Computed values

Within GGA-PBEsol, the Zn-Ga compound ZnGa3 [Pm-3m] is found to have a shear modulus of 10 GPa and a Young's modulus of 29 GPa. the calcium hafnium oxide CaHfO3 [Cmcm] was studied in r²SCAN, where its shear modulus equals 78 GPa and its Young's modulus equals 199 GPa. Within GGA-PBEsol, Ta4IrSi3 [I4/mcm] is found to have a shear modulus of 95 GPa and a Young's modulus of 250 GPa. La2MgS3 [P-3m1] was studied in r2SCAN+rVV10, where its shear modulus equals 41 GPa and its Young's modulus equals 105 GPa. the yttrium vanadium oxide Y3VO6 [R-3] was studied in r2SCAN+U, where its shear modulus equals 26 GPa and its Young's modulus equals 73 GPa. Within r²SCAN, the strontium gold aluminum oxide Sr6AuAl7O16 [I-42d] is found to have a shear modulus of 52 GPa and a Young's modulus of 134 GPa. Within r2SCAN+rVV10, KPrSnSe3 [P3m1] is found to have a shear modulus of 23 GPa and a Young's modulus of 57 GPa. Bi2SbAsO8 [P-1] was studied in r2SCAN+rVV10, where its shear modulus equals 77 GPa and its Young's modulus equals 193 GPa. fluorite-type CuAl2 was studied in r²SCAN, where its shear modulus equals 64 GPa and its Young's modulus equals 160 GPa. Measurements on CuAl2 (I4/mcm) find a shear modulus of 41.4 GPa (4.2 K, ultrasonic pulse-echo) and a Young's modulus of 103 GPa. Sc2Nb2AlC3 [P63/mmc] was studied in GGA-PBEsol, where its shear modulus equals 107 GPa and its Young's modulus equals 262 GPa. the copper scandium oxide CuScO3 [Pnma] was studied in r2SCAN+U, where its shear modulus equals 87 GPa and its Young's modulus equals 228 GPa. Within r²SCAN, Li3GeSb3Te7 [R3m] is found to have a shear modulus of 18 GPa and a Young's modulus of 47 GPa. the nickel beryllium silicide Ni2Be3Si [P31m] was studied in r²SCAN, where its shear modulus equals 76.5 GPa and its Young's modulus equals 201 GPa. the Zr-Ta-Nb compound ZrTa2Nb5 [I4/mmm] was studied in GGA-PBEsol, where its shear modulus equals 35 GPa and its Young's modulus equals 100 GPa. the barium vanadium oxide BaV4O11 [Cmc2_1] was studied in r2SCAN+U, where its shear modulus equals 32 GPa and its Young's modulus equals 80 GPa. Within r2SCAN+rVV10, the calcium tin telluride Ca4SnTe5 [I4/mmm] is found to have a shear modulus of 27 GPa and a Young's modulus of 67 GPa.